Computed values

compound  symmetry  case  theory  remark  result  experiment
Al4P3Bi  Amm2, no. 38  -  PET-OMAD-S (machine-learned potential)  -  bulk modulus 67 GPa  -
SiGeO4  P21, no. 4  -1.5% biaxial strain parallel to (001)  DFT-PBE  -  conduction-band effective mass 0.55 m0  -
CrZrN2  P-6m2, no. 187  -  MS2  not the ground state; doubtful: it includes the strain energy of another functional's geometry  formation energy from the elements -1.04 eV/atom  -
MoOF2  P4/mmm, no. 123  external pressure of 3 GPa  DFT (LDA)  doubtful  atomic volume 14.5 Å³/atom  -
WTa2CN2  Amm2, no. 38  +1.6% biaxial strain parallel to (100)  DFT-PBEsol  -  longest center-to-vertex distance in the N coordination polyhedron 2.234 Å; strain component in the direction normal to (100) -0.557 %  -
Al3GaO6  Pm, no. 6  +2.4% biaxial strain parallel to (001)  DFT-PBEsol  -  calculated band gap Eg 2.95 eV  Al3GaO6 (alloy, R-3c): band gap = 7.88 eV (film, XPS energy-loss onset)
lanthanum yttrium oxide  P-3m1, no. 164  ε_biax = +3% in the (0001) plane, all other strains zero  DFT-PBEsol  -  conduction-band effective mass 1.02 m0  -
Sn3As4  I-43d, no. 220  -  LAK  doubtful: it includes the strain energy of another functional's geometry  formation energy from the elements 0.12 eV/atom  -
Li3Ag2CrF8  R-3m  -  PBE+U  -  highest spin moment of any atom 2.930 μ_B  -
MnNiAl  P63/mmc  +1% uniaxial strain along [1-100]  PET-OMat-S (machine-learned potential)  -  strain energy 0.806 meV/atom; longitudinal stress in uniaxial tension (+) or compression (−) 2.043 GPa  -
Sb2STe2  P3m1, no. 156  -1.2% biaxial strain parallel to (0001)  PBE+D3(BJ)  -  atomic volume 28.1 Å³/atom  -
MoTi3  Fm-3m, no. 225  -  DFT-PBEsol  -  net spin moment 0.00 μB per atom  -
Sn2ZrS5Se  P3m1  on the lattice of Sn2PtS5Se  GLLB-SC  -  harmonic mean of the directional hole effective masses 4.729 m0  -
SnW3S5Se3  P3m1, no. 156  -  GFN1-xTB (tight binding)  doubtful: it relaxed to a cell whose proportions differ from the given one's by over 8%  atomic volume 17.8 Å³/atom  -
211 MAX phase AlNb2C  -  +1% biaxial strain parallel to (11-20)  DFT-PBEsol  -  electronic DOS in a window of about ±0.2 eV centered on the Fermi energy 0.405 states/eV per atom; strain energy 3.122 meV/atom; average in-plane stress (tensile positive) 3.551 GPa  -
PbRb2O3  Cmc21, no. 36  ε_biax = -3% in the (001) plane, all other strains zero  HSE06@PBE  -  calculated band gap Eg 2.77 eV  -
NiPtFeMn  Pmmm, no. 47  -  TPSS  not the ground state  net spin moment 1.45 μB per atom  -
InN  F-43m  +3% uniaxial strain along [110], other dimensions held  DFT-PBE  without LO-TO splitting  top zone-centre optical mode 423 cm^-1  InN (F-43m): highest zone-centre phonon = 457 cm⁻¹ (film, Raman scattering)
Ga2In2PSbAs2  C2, no. 5  external pressure of 6 GPa  DFT-PBE  -  longest center-to-vertex distance in the Sb coordination polyhedron 2.745 Å; ΔV/V0 -8.835 %  -
MoNbN2  P-6m2, no. 187  external pressure of 2.5 GPa  DFT (r2SCAN)  -  atomic volume 10.3 Å³/atom  -
Zn5PbS6  P3m1, no. 156  constrained to the HgZn5S6 lattice  DFT-PBE  -  conduction-band effective mass 0.76 m0  -
ScAlGa2N4  Pm  -  PET-OMat-S+D3(BJ) (machine-learned potential)  -  Hill shear modulus 80.05 GPa; Hill-averaged Young's modulus 207.5 GPa  -
ZnHgI4  P-4m2  +2.4% biaxial strain in the (001) plane  HSE06@PBE  -  calculated lowest direct band-gap energy E_dir 2.400 eV  -
ZnMg2O3  C2/m, no. 12  -2% biaxial strain parallel to (010)  DFT-PBEsol  -  conduction-band effective mass 0.30 m0  -
RuNi  Pmm2, no. 25  -  DFT (LDA)  -  atomic volume 11.7 Å³/atom  -
LiCdCoF6  P-31c  spins alternating (0001) planes  DFT-PBE  -  net spin moment 0.00 μB per atom  -
Ag  Im-3m  -  DFT-PBEsol  -  atomic volume 16.7 Å³/atom  Ag (Fm-3m): volume = 16.87 Å³/atom (diffraction)
AlGa5N6  R3, no. 146  [0001] axis strained uniaxially by +1.6%  DFT-PBE  -  unit-cell parameter a 5.532 Å; c-axis lattice parameter 15.88 Å; density 5.440 g/cm³; average nearest-neighbor distance 1.945 Å; minimum first-shell coordination distance d_min of Al 1.910 Å; longest center-to-vertex distance in the Al coordination polyhedron 1.935 Å  -
In2Ag9Au  Cmmm, no. 65  external pressure of 6 GPa  r2SCAN+rVV10  -  electronic DOS in a window of about ±0.4 eV centered on the Fermi energy 0.271 states/eV per atom  -
TiZr3N4  Pmmm, no. 47  +1.6% biaxial strain parallel to (010)  DFT (LDA)  -  calculated band gap Eg 0.00 eV  -
AlTlHfAs2  P-4m2, no. 115  -  DFT-PBE  -  electronic DOS in a window of about ±0.2 eV centered on the Fermi energy 0.716 states/eV per atom  -
Mo2NbTaS8  Pm, no. 6  -  r2SCAN+D3(BJ)  -  electronic DOS in a window of about ±0.4 eV centered on the Fermi energy 0.463 states/eV per atom  -